Computed values

crystal & symmetry & case & theory & remark & result & measured \\
\hline
cubic HfTa$_{3}$C$_{4}$ & Pm$\bar{3}$m & - & PET-OMat-S (machine-learned potential) & without LO-TO splitting & maximum zone-center phonon frequency (no LO-TO splitting) 631 cm-1 & - \\
orthorhombic MgLa$_{2}$O$_{4}$ & Imma & on the lattice of MgY2O4 & DD-RSH-CAM & - & theoretical bandgap 4.88 eV & - \\
orthorhombic ordered Cd$_{0.75}$Zn$_{0.25}$S & Pmm2 & - & GGA-PBEsol & - & theoretical bandgap 1.16 eV & - \\
tetragonal NiAu$_{4}$Cu & P4/mmm & - & DFT-LDA & - & N(E) within ~0.2 eV of E$_{F}$ 0.459 states/eV per atom & - \\
rhombohedral PtS$_{2}$ & R$\bar{3}$m & - & rev-vdW-DF2 & - & theoretical bandgap 0.55 eV & PtS2 (P-3m1): band gap 0.7 eV (powder, quoted from Hulliger) \\
monoclinic Ta$_{3}$Ge$_{5}$As & C2 & - & r2SCAN meta-GGA & without LO-TO splitting & maximum zone-center phonon frequency (no LO-TO splitting) 254 cm-1 & - \\
cubic TaNb$_{6}$Ag & Pm$\bar{3}$ & - & r2SCAN meta-GGA & doubtful & bulk resistivity at room temperature 189.2 micro-ohm cm & - \\
rhombohedral VTi$_{2}$Se$_{6}$ & R$\bar{3}$ & - & rVV10 & - & lowest optical phonon frequency at Γ (imaginary shown as negative) 99.90 cm-1 & - \\
LiNO3 & R32, #155 & - & MS-B86bl & - & E$_{f}$ -0.77 eV atom⁻¹ & LiNO3 (R-3c): formation enthalpy -483.1 kJ/mol, or -1.001 eV/atom (298 K) \\
InGaBP3 & P3m1 & -3% uniaxial strain along [0001] & PET-OMat-S+D3(BJ) (machine-learned potential) & - & Tr(κ$_{L}$)/3 at room temperature 6.379 W m-1 K-1; in-plane (⊥ c) lattice thermal conductivity at room temperature 7.177 W m-1 K-1; phonon thermal conductivity along the c-axis at room temperature 4.784 W m-1 K-1; mean phonon thermal conductivity κ$_{ph}$ at room temperature, excluding phonon-isotope scattering 6.422 W m-1 K-1 & - \\
ScInGa2N4 & Cm & - & r2SCAN meta-GGA & - & highest phonon frequency at q = 0 for the cell used in the calculation 662.2 cm-1 & - \\
trigonal In$_{2}$GaAsSb$_{2}$ & P3m1 & +0.75% biaxial strain in the (0001) plane & SG4 & - & lowest optical phonon frequency at Γ (imaginary shown as negative) 24.49 cm-1 & - \\
MgRuGa & I4mm & - & HSE06 hybrid DFT & - & C$_{13}$ 53.20 GPa; C$_{33}$ 89.54 GPa; C$_{44}$ 73.70 GPa; ν (Hill average) 0.205; polycrystalline longitudinal sound velocity 5.033 km s⁻¹; polycrystalline shear wave velocity 3.065 km s⁻¹ & - \\
Cs2AlCl5 & No. 107 & - & AM05 & doubtful & hole effective mass m$_{h}$* harmonically averaged over directions 3.417 m_e & - \\
La2PdZnAs2O2 & P-4m2 & - & PBEsol+DMFT & - & largest lasting magnetic moment of any d shell in the paramagnetic regime 0.056 μ_B; maximum short-time (τ = 0) d-shell moment 0.768 μ_B; ratio of the quasiparticle effective mass to the band mass 1.024 & - \\
LaCu2GaGe & I4mm & - & PET-OMAD-S (machine-learned potential) & - & arithmetic mean of the Voigt and Reuss shear moduli 33.48 GPa; modulus of elasticity (Hill average) 89.37 GPa; C$_{11}$ 148.4 GPa; C$_{12}$ 57.55 GPa; C$_{13}$ 65.13 GPa; C$_{33}$ 138.6 GPa & - \\
Mo3Si4 & I4/mmm & - & r2SCAN meta-GGA & - & N(E) within ~0.2 eV of E$_{F}$ 0.243 states/eV per atom & - \\
tetragonal CrMn$_{2}$Pt & P4/mmm & - & r2SCAN meta-GGA & doubtful: it relaxed to a cell whose proportions differ from the given one's by over 8%; without LO-TO splitting & maximum zone-center phonon frequency (no LO-TO splitting) 277 cm-1 & - \\
trigonal CsAgSnCl$_{6}$ & P312 & +2.25% shear strain between [11-20] and [1-100] & GGA-PBEsol & - & lowest optical phonon frequency at Γ (imaginary shown as negative) 21.16 cm-1; mean high-frequency relative permittivity 2.861; n$_{∞}$ (orientational average) 1.692 & - \\
In4AlN5 & R3m & -4.5% uniaxial strain along [1-100], other dimensions held & r2SCAN meta-GGA & without LO-TO splitting & maximum zone-center phonon frequency (no LO-TO splitting) 799 cm-1 & - \\
Ta2GaC MAX phase & P63/mmc & +2.4% biaxial strain in the (0001) plane & SevenNet-l3i5 (machine-learned potential) & - & lowest optical phonon frequency at Γ (imaginary shown as negative) 52.39 cm-1 & - \\
monoclinic Ga$_{3}$PNSb & Cm & - & GGA-PBEsol & - & atomic volume 19.3 Å³/atom & - \\
tetragonal YSi$_{2}$TaO$_{8}$ & I$\bar{4}$m2 & - & PET-OMAD-S (machine-learned potential) & - & incompressibility 211 GPa & - \\
trigonal TiMo$_{2}$Se$_{6}$ & P3m1 & -1.5% biaxial strain in the (0001) plane, other dimensions held & rVV10 & - & N(E) within ~0.2 eV of E$_{F}$ 0.186 states/eV per atom; total energy per atom referenced to zero strain 5.926 meV/atom; average in-plane normal stress (+ tensile, − compressive) -3.020 GPa & - \\